{"formula": "cubic intermetallic VIr₇", "sg": "No. 225", "xc": "PBEsol", "min. optical phonon freq. at Γ (imag. as negative) [1/cm]": 86.49, "λ_e-ph": 0.392, "mean free path l_e of conduction electrons at 300 K [nm]": 8.283}
{"formula": "hexagonal Ti₄C₂GeSn", "sg": "No. 187", "xc": "r2SCAN", "DOS near E_F (about ±0.2 eV) [states/eV per atom]": 0.398}
{"formula": "rhombohedral Zr₂ZnC (zirconium zinc carbide)", "sg": "No. 166", "xc": "LAK", "remark": "doubtful: it includes the strain energy of another functional's geometry", "enthalpy of formation [eV atom⁻¹]": -0.61}
{"formula": "Mg2HgZnSe4", "sg": "I-42m", "xc": "r2SCAN", "orientationally averaged effective hole mass (harmonic average) [m_0]": 0.365}
{"formula": "V6GaSb", "sg": "Pm-3", "case": "on the lattice of V6SnSb", "xc": "HSEsol+SOC", "calculated band gap [eV]": 0.00}
{"formula": "monoclinic Cd₂VO₄ (cadmium vanadium oxide)", "sg": "No. 12", "xc": "r2SCAN", "remark": "doubtful", "orientationally averaged effective hole mass (harmonic average) [m_0]": 2.325}
{"formula": "Na3HgF6", "sg": "R3", "case": "at 4 GPa", "xc": "r2SCAN", "average volume per atom [Å^3/atom]": 13.2}
{"formula": "hexagonal W₃MoSe₈ (tungsten molybdenum selenide)", "sg": "No. 187", "xc": "HSE06", "calculated band gap [eV]": 1.45}
{"formula": "NbMo2Ru", "sg": "Ama2", "xc": "r2SCAN", "remark": "doubtful", "λ_e-ph": 1.349, "mean free path l_e of conduction electrons at 300 K [nm]": 1.333}
{"formula": "rhombohedral LaLuP₂ (lanthanum lutetium phosphide)", "sg": "No. 166", "xc": "HSE12s", "calculated band gap [eV]": 0.00}
{"formula": "monoclinic TiTe₃ (titanium telluride)", "sg": "No. 11", "xc": "r2SCAN+D3(BJ)", "enthalpy of formation [eV atom⁻¹]": -0.58}
{"formula": "Nb3Te2", "sg": "I4/mmm", "xc": "r2SCAN+D3(BJ)", "average volume per atom [Å^3/atom]": 22.3}
{"formula": "orthorhombic Ca₃ZnO₄ (calcium zinc oxide)", "sg": "No. 65", "xc": "LDA", "enthalpy of formation [eV atom⁻¹]": -2.99}
{"formula": "monoclinic ScSbO₄", "sg": "No. 14", "xc": "PBEsol", "bulk modulus [GPa]": 188}
{"formula": "SrSnTe2", "sg": "Cm", "xc": "HSEsol", "calculated smallest direct gap [eV]": 1.044}
{"formula": "rhombohedral C₄SiGe₃", "sg": "No. 160", "xc": "HISS", "DOS near E_F (about ±0.2 eV) [states/eV per atom]": 0.124}
{"formula": "orthorhombic intermetallic Ca₂Rh₂Hg", "sg": "No. 71", "case": "lattice parameters set to Ca₂Rh₂Zn values", "xc": "PBEsol", "remark": "without LO-TO splitting", "maximum zone-center phonon frequency (no LO-TO splitting) [1/cm]": 251}
{"formula": "tetragonal intermetallic CaHfPt₂Al", "sg": "No. 119", "xc": "PBEsol", "bulk modulus [GPa]": 115}
{"formula": "monoclinic InAlSi₂O₇", "sg": "No. 5", "xc": "AM05", "mixing energy relative to In₂Si₂O₇ and Al₂Si₂O₇ in the C2/m structure [meV atom⁻¹]": -7.838}
{"formula": "tetragonal intermetallic MoMnFeAl", "sg": "No. 99", "case": "(100) in-plane biaxial strain of +2.4%", "xc": "LDA", "DOS near E_F (about ±0.2 eV) [states/eV per atom]": 0.460, "Fermi-surface average of v_F [10⁵ m/s]": 2.651, "energy difference ΔE with respect to the unstrained lattice [meV atom⁻¹]": 17.88, "average in-plane normal stress (+ tensile, − compressive) [GPa]": 9.923}
{"formula": "monoclinic Mg₂PbI₆ (magnesium lead iodide)", "sg": "No. 12", "xc": "LDA", "enthalpy of formation [eV atom⁻¹]": -1.25}
{"formula": "WMo2Se2Te4", "sg": "P3m1", "case": "+1% biaxial strain in the (0001) plane", "xc": "r2SCAN+rVV10", "average volume per atom [Å^3/atom]": 25.0}
{"formula": "orthorhombic MgVO₃ (magnesium vanadium oxide)", "sg": "No. 63", "xc": "AM05", "remark": "doubtful", "electron effective mass [m_0]": 1.99}
{"formula": "monoclinic HfSnK₂Te₂Se₂", "sg": "No. 10", "xc": "PBEsol", "G_Hill [GPa]": 20.82, "E_VRH [GPa]": 51.64, "max. Γ phonon freq. (computed cell) [1/cm]": 168.8, "mixing energy relative to K₂SnHfSe₄ and K₂SnHfTe₄ in the P2/m structure [meV atom⁻¹]": 27.46, "Poisson's ratio (Hill)": 0.240, "aggregate compressional wave velocity V_P [km s⁻¹]": 3.373}
{"formula": "rhombohedral AlCdAsTe", "sg": "No. 160", "xc": "mBEEF", "electron effective mass [m_0]": 0.11}
{"formula": "FeNi2S4", "sg": "C2/m", "case": "on the lattice of FeNi2Se4", "xc": "PBEsol", "remark": "doubtful: it relaxed to a cell whose proportions differ from the given one's by over 8%", "magnetic moment [μ_B/atom]": 0.27}
{"formula": "rhombohedral intermetallic CoNi₂Cu₃Sn₆", "sg": "No. 148", "xc": "r2SCAN+rVV10", "DOS near E_F (about ±0.4 eV) [states/eV per atom]": 0.470, "mixing energy relative to NiCuSn₂ and CoCuSn₂ in the P3̄m1 structure [meV atom⁻¹]": 0.545}
{"formula": "monoclinic Bi₂Al₃SbO₆", "sg": "No. 12", "xc": "HSE06", "DOS near E_F (about ±0.4 eV) [states/eV per atom]": 0.115, "max. Γ phonon freq. (computed cell) [1/cm]": 626.8, "mixing energy relative to AlBiO₂ and AlSbO₂ in the C2/m structure [meV atom⁻¹]": -0.397}
{"formula": "CdO", "sg": "Fm-3m", "xc": "PET-OMAD-S (machine-learned potential)", "average volume per atom [Å^3/atom]": 13.0, "measured": "volume = 12.95 Å³/atom (diffraction)"}
{"formula": "tetragonal intermetallic TaIrPdNi", "sg": "No. 119", "xc": "optB86b-vdW", "average volume per atom [Å^3/atom]": 14.3}
{"formula": "trigonal TiSi₃C₄", "sg": "No. 156", "case": "[11̄00] axis strained uniaxially by +1.6%", "xc": "r2SCAN", "strain averaged over the two transverse directions [%]": -0.272}
{"formula": "cubic MgZnIn₂F₆ (magnesium zinc indium fluoride)", "sg": "No. 225", "xc": "r2SCAN", "enthalpy of formation [eV atom⁻¹]": -2.59}